Calculated properties

With rev-vdW-DF2, we obtain for a neutral Ir-on-Ti antisite (site 1 of 2) in Ti5TaIr2 in P-4m2 (32-atom cell) an electronic density of states near the Fermi level (within about 0.4 eV) of 1.089 states/eV per atom.
Calculations on tetragonal Rb₂SiH₅F in I4mm with HSE yield a calculated band gap of 3.86 eV.
With r²SCAN, we obtain for S on the O site (site 2 of 3) in orthorhombic TeO₂ in Ima2 (substituted fraction x = 1/32) a calculated width of the largest electronic gap close to E_F of 2.682 eV and a calculated E_LUMO − E_HOMO of 2.682 eV. In experiments on undoped TeO2 (P41212), the band gap is 3.58 eV (powder, 295 K, diffuse reflectance).
With HSE, we obtain for monoclinic In₂B₂As₃Sb (010) in Cm (7.4 Å thin film) (remark: doubtful: it includes the strain energy of another functional's geometry) a surface energy per unit area of 0.31 J/m^2.
Calculations on a neutral vacancy on the N sublattice (next to 2 Al, 1 Ga and 1 In) in monoclinic In₂Ga₃Al₂N₇ in Cm (simulation box of 42 atoms) with HSE yield a calculated width of the largest electronic gap close to E_F of 2.736 eV and a calculated E_LUMO − E_HOMO of 0.000 eV.
With DFT-LDA, we obtain for a neutral vacancy on the Ca sublattice in tetragonal Ca₂RhIn₈ in P4/mmm (simulation box of 33 atoms) an electronic density of states near the Fermi level (within about 0.4 eV) of 0.436 states/eV per atom.
Calculations on a neutral Mo-on-Te antisite in Mo2S3Te in Pmc21 (24-atom cell) with DFT-LDA yield a total magnetization of the cell of 2 μ_B and a largest atomic spin magnetic moment of 2.074 μ_B.
With GGA-PBEsol, we obtain for a neutral Gd-on-Cu antisite in GdCu2O4 in I41/a (28-atom cell, from the pure elements) an E_form of -5.02 eV.
Calculations on hexagonal HfOsAs (10-10) in P-62m (22.5 Å thin film) with HSE yield a calculated band gap of 0.00 eV. Experiment gives bulk HfOsAs (C22 (Fe2P type), P-62m) a band gap of 0 eV (a metal, no gap).
With r²SCAN, we obtain for monoclinic Mg₂Sn₃O₈ in C2/m an average volume per atom of 12.4 Å^3/atom.
Calculations on the (100) surface of SrGaAlS4 in P4/nbm (11.0 Å film) with r²SCAN yield an E_vac − E_CBM of 3.38 eV.
With r²SCAN, we obtain for orthorhombic CrAsTe (100) in Pca2₁ (6.3 Å thin film) a largest atomic spin magnetic moment of 3.243 μ_B.
With r²SCAN, we obtain for P substituting for S (site 3 of 3) in Y3NiAlS7 in P63 (1 in 14) (remark: doubtful: two programs disagree under PBEsol) an energy of substitution of 2.07 eV.
With HSE, we obtain for Sr2OsO6 in P-3 a calculated width of the largest electronic gap close to E_F of 1.861 eV and a calculated E_LUMO − E_HOMO of 1.861 eV.
Calculations on a neutral vacancy on the vanadium sublattice (site 2 of 2) in tetragonal V₅MnSi₂ in P-4m2 (relative to the pure elements, supercell of 32 atoms) with r²SCAN-L (remark: doubtful: it includes the strain energy of another functional's geometry) yield an E_form of 2.66 eV.
With r²SCAN, we obtain for Pb on the Co site in B2 TiCo (substituted fraction x = 1/16) a lattice parameter a of 3.024 Å, an average distance from the impurity site to the 8 nearest atoms of 2.761 Å and a ΔV_atom/V_atom of 3.666 %.
Calculations on monoclinic Ba₂N₂At (010) in C2/c (6.6 Å thin film) with HISS yield a WF of 1.72 eV.
With HSE, we obtain for orthorhombic Hf₃P (010) in Cmcm (5.1 Å thin film) a WF of 4.07 eV.
With GGA-PBEsol, we obtain for N on the O site (next to 4 Gd) in pyrochlore Gd₂Ti₂O₇ (substituted fraction x = 1/28) an energy of substitution of 5.60 eV.
Calculations on the (110) surface of Ti2CO in I41/amd (9.0 Å film) with r²SCAN yield a surface energy per unit area of 2.82 J/m^2.
With GGA-PBEsol, we obtain for PtCu2 in I41/amd an average volume per atom of 12.6 Å^3/atom.
With HSE, we obtain for the (101) surface of Cr2Rh3Zn in P4/mmm (5.7 Å film) (remark: doubtful: it includes the strain energy of another functional's geometry) a surface energy per unit area of 2.01 J/m^2.
With HSE03, we obtain for the (001) surface of CaPdAs2 in Cmcm (9.3 Å film) a calculated band gap of 0.00 eV.
With HSE, we obtain for a neutral vacancy on the As sublattice (site 1 of 2) in tetragonal ordered In₀.₄Al₀.₆As₀.₈Sb₀.₂ in I-4m2 (relative to the pure elements, supercell of 30 atoms) (remark: doubtful: it includes the strain energy of another functional's geometry) an E_form of 3.67 eV.